Calculated properties

With PBEsol, we obtain for LaBaSi2 (Cmcm, orthorhombic) a mean atomic volume of 27.8 Å³ per atom.

With r2SCAN+D3(BJ)-ATM, we obtain for Ga2BP3 (P3m1, trigonal) a mean atomic volume of 17.2 Å³ per atom.

Calculations on V3B2 (Cmcm, orthorhombic) with PBEsol yield a mean atomic volume of 10.3 Å³ per atom. In experiments on V3B2 (P4/mbm), the volume is 10.02 Å³/atom (diffraction).

With PBEsol, we obtain for ordered MgGa2Sn0.5Ge0.5N4 (Amm2, orthorhombic) a mean atomic volume of 12.1 Å³ per atom.

Calculations on InAu3Sn3 (R-3) with SevenNet-0 (machine-learned potential) yield a mean atomic volume of 25.7 Å³ per atom.

With PET-OMat-S (machine-learned potential), we obtain for CoNi (Pnma) a mean atomic volume of 10.8 Å³ per atom.

Calculations on Bi2Ba5O2 (C2/m, monoclinic) with PBEsol yield a mean atomic volume of 33.4 Å³ per atom.

Calculations on Na3H2I (Immm, orthorhombic) with HSE06 yield a mean atomic volume of 20.5 Å³ per atom.

With WC, we obtain for BiMg2Ba2AsH2 (P2_1/m, monoclinic) a mean atomic volume of 24.0 Å³ per atom.

Calculations on ordered Na0.75Li0.25O (Cm, monoclinic) with PBEsol yield a mean atomic volume of 12.9 Å³ per atom.

With PBEsol, we obtain for GaSb (Cmc2_1, orthorhombic) a mean atomic volume of 28.5 Å³ per atom.

Calculations on Sc4CoPd2Zn (R-3m) with PET-OMat-S (machine-learned potential) yield a mean atomic volume of 17.7 Å³ per atom.